Simulation summary

r²SCAN predicts that LiCaC₂N [C2/m, No. 12] (no spin) has a volume of 12.4 Å3/atom. Experiment gives MgSO4 (Cmcm) a volume of 10.96 Å³/atom (4 K, diffraction). PBE predicts that alpha-magnesium sulphate has a volume of 11.6 Å3/atom.